Calculated properties

[HSE06@PBE] WMo3SeTe7 (P3m1): computed E_gap = 0.95 eV
[PBE+rVV10L] ordered WS1.5Se0.5 (P2/m, #10) (remark: doubtful: it includes the strain energy of another functional's geometry): formation energy from the elements = -0.80 eV atom⁻¹
[PET-OMat-S (machine-learned potential)] Ni3PdGeSi3 (Pm, #6): polycrystalline shear modulus in the Voigt-Reuss-Hill approximation = 54.32 GPa, aggregate Young's modulus Y (VRH) = 145.3 GPa, VRH Poisson's ratio = 0.338, isotropic aggregate VP = 5.676 km s⁻¹, polycrystalline shear wave velocity = 2.811 km s⁻¹, Debye temperature ΘD from the average sound velocity = 396.8 K
[DFT (r2SCAN)] WTiSiGe (Pmm2, #25): computed E_gap = 0.00 eV
[DFT (PBEsol)] hexagonal Li3P, under biaxial strain of +0.5% in the (11-20) plane: E(ε) − E(0) = 0.221 meV per atom, average in-plane stress (tensile positive) = 0.509 GPa
[HSE06@PBE] rock-salt CaTe (Fm-3m): computed E_gap = 2.34 eV [measured: optical gap = 4.1 eV]
[GFN1-xTB (tight binding)] TiMoSSe3 (P3m1), -1% biaxial strain in the (0001) plane (remark: doubtful: it relaxed to a cell whose proportions differ from the given one's by over 8%): density of states N(E) averaged over approximately EF ± 0.4 eV = 0.460 states/eV per atom, E(ε) − E(0) = 1.352 meV per atom, average in-plane stress (tensile positive) = -1.472 GPa
[DFT (PBEsol)] ordered Sr0.5Ca0.5RuO3 (I-42m, #121), +3% strain applied along the [110] axis: lattice parameter along the a axis = 5.536 Å, length of lattice vector c = 7.597 Å, density = 6.074 g/cm^3, average nearest-neighbor distance = 2.047 Å, d_min(O–first shell) = 1.898 Å, largest O–ligand distance in the first coordination shell = 2.029 Å